crystal	space group	case	theory	remark	result	measured
rock salt HfN	Fm$\bar{3}$m	-	PET-OMAD-S (machine-learned potential)	-	G$_{VRH}$ 159.6 GPa; isotropic Young's modulus in the Voigt–Reuss–Hill (VRH) scheme 398.4 GPa; elastic stiffness constant C$_{11}$ 582.5 GPa; elastic stiffness constant C$_{12}$ 104.3 GPa; elastic stiffness constant C$_{44}$ 121.1 GPa; VRH Poisson's ratio 0.248	shear modulus 141 GPa (isotropic average), Young's modulus 498 GPa (rock salt, orientation average from single-crystal elastic constants), C11 679 GPa (rock salt), C12 119 GPa (295 K, neutron scattering), C44 150 GPa (295 K, neutron scattering), Poisson's ratio 0.25 (cubic)
Cr2O3	R-3c	-2% biaxial strain in the (0001) plane	GGA-PBEsol	-	ε$_{⊥}$ (normal to the (0001) plane) 2.180 %	-
Cu$_{2}$O	Pn$\bar{3}$m	-	MACE-MPA-0 (machine-learned potential)	-	average volume per atom 13.2 Å3/atom	volume 12.97 Å³/atom (diffraction)
Fe7Pt	Cmmm	-	GGA-PBEsol	-	formation energy -0.01 eV/atom	-
orthorhombic SnSe	Pnma	+1.5% uniaxial strain along [010]	PBE0@PBE	-	computed band gap E$_{g}$ 1.76 eV	unstrained SnSe (B29, Pnma): band gap 0.88 eV
NbRu	Cmmm	-	PBE+SOC	-	average volume per atom 16.1 Å3/atom	NbRu (P4/mmm): volume 15.21 Å³/atom (diffraction)
AuCuSn$_{2}$	R$\bar{3}$	+2% biaxial strain in the (0001) plane	GGA-PBE	-	DOS within ~0.4 eV of E$_{F}$ 0.335 states/eV per atom	-
Ga$_{7}$AlP$_{3}$As$_{5}$	Cm	+3% uniaxial strain along [001]	PET-OMAD-S (machine-learned potential)	-	average volume per atom 22.1 Å3/atom	-
CdZn$_{2}$Te$_{3}$	Cm	Cm order with 44% unlike pairs	PBE+D3(BJ)	doubtful: it includes the strain energy of another functional's geometry	formation energy -0.34 eV/atom	-
Ti$_{2}$CrN$_{3}$	P$\bar{3}$m1	-	r²SCAN	doubtful: it includes the strain energy of another functional's geometry	formation energy -1.55 eV/atom	-
HfNb$_{2}$TiO$_{8}$	Cmm2	+1.5% biaxial strain in the (010) plane	GGA-PBEsol	-	magnetization M 0.15 μ_B/atom	-
YScInN3	P3m1	+0.8% biaxial strain in the (10-10) plane	GGA-PBEsol	-	total energy per atom referenced to zero strain 1.737 meV/atom; ⟨σ$_{∥}$⟩ (tension positive) 2.895 GPa	-